Crystal	Space group	Case	Method	Remark	Result	observed
niobium (Nb)	Im-3m, #229	(110) face, d_slab = 11.7 Å	DFT-PBE	-	electronic density of states near the Fermi level (within about 0.2 eV) 1.436 states/eV per atom	-
ordered Sc0.25In0.5Ga0.25N	R-3m, #166	(11-20) face, d_slab = 8.0 Å	DFT (LDA)	doubtful: it includes the strain energy of another functional's geometry	surface energy σ 2.07 J/m²	-
3R-zirconium dichloride	-	-	HSE06@PBE	-	calculated electronic band gap 1.32 eV	-
yttrium tantalate (YTaO4)	I-4m2, #119	(100) face, d_slab = 8.0 Å	MS2	-	calculated lowest direct band-gap energy E_dir 4.098 eV	bulk YTaO4 (C2/c): optical gap 5.0 eV (single crystal, absorption edge from Tauc plots of polarized transmittance)
ordered Sc0.6In0.4N	C2/m, #12	-	PET-OMAD-S (machine-learned potential)	-	enthalpy of formation -1.16 eV per atom	-
Hf1 O4 Sn1	I41md, #109	(110) face, d_slab = 7.2 Å	LAK	-	calculated electronic band gap 2.99 eV	-
ordered BiSbS1.5Te1.5	Cm, #8	-	PBE+D3(BJ)	-	atomic volume 28.6 Å³ per atom	-
trinickel tetrasulfide (Ni3S4)	Fd-3m, #227	point defect Ga_Ni (6-fold site), x_Ga = 16.7%	DFT-PBEsol	-	electronic density of states near the Fermi level (within about 0.4 eV) 0.624 states/eV per atom	-